## La5P4Sb [C2/m], -1% biaxial strain in the (001) plane
PBEsol results
remark: doubtful: the average over energy may be far from the value at the Fermi level itself, and can even change the other way
density of states within about 0.2 eV of the Fermi level: 0.173 states/eV per atom

## CdMnGe [P4/nmm], on the lattice of CdMnSi
HSEsol results
calculated band gap: 0.00 eV

## rocksalt HfN
PET-OMat-S (machine-learned potential) results
formation energy: -1.81 eV/atom
experimental value: formation enthalpy = -88.2 kcal/mol (B1, 298 K)

## AlAuNd [P6̄2m, hexagonal]
WC results
magnetic moment: 1.16 μB/atom

## Ta₃SBr₇ [Cm, monoclinic], +3% [010] uniaxial strain
r2SCAN+D3(BJ) results
calculated band gap: 0.99 eV

## AgGaOS [P21/c]
M06-HF results
calculated smallest direct gap: 7.298 eV
median energy of the optical transitions: 13.15 eV

## C2H6Cd [P21/c], at 4 GPa
HSE06+D3(BJ) results
volume: 8.2 Å³/atom
experimental value: C2H6Cd (P21/c) at ambient pressure: volume = 11.16 Å³/atom (150 K, diffraction)

## Zn₅Mg₃S₆Se₂ [P3m1, trigonal]
r2SCAN results
volume: 21.4 Å³/atom

## Li6PO5Cl [F-43m]
HSE06+BSE results
median energy of the optical transitions: 10.23 eV

## LaCsS₂ [R3̄m, rhombohedral]
PBEsol results
remark: without LO-TO splitting
highest zone-center phonon: 240 cm-1

## C₄Cl₆Ge₂O₄Ru [P2₁/c, monoclinic]
HSE06+D3 results
shortest distance from O to its first shell of neighbours: 1.132 Å
longest distance from O to its first shell of neighbours: 1.132 Å

## C₁₂H₁₄Cl₂N₂O₈ [P1̄, triclinic], at a pressure of 4.5 GPa
HISS results
calculated band gap: 5.12 eV

## Ir₄RuCr₄ [Imm2, orthorhombic]
MACE-MPA-0 (machine-learned potential) results
shear modulus (Hill average): 149.8 GPa
Young's modulus (Hill average): 372.3 GPa
Poisson's ratio (Hill average): 0.243
longitudinal speed of sound in a polycrystal: 5.448 km/s
transverse speed of sound in a polycrystal: 3.175 km/s
elastic Debye temperature: 441.6 K

## WV3C2N2 [P-6m2]
PET-OMat-S (machine-learned potential) results
remark: without LO-TO splitting
highest zone-center phonon: 705 cm-1

## SrZrN2 [I-42d], at 3 GPa
LDA results
calculated band gap: 2.14 eV

## GaZn₂Au [P4/mmm, tetragonal]
PBEsol results
bulk modulus: 101 GPa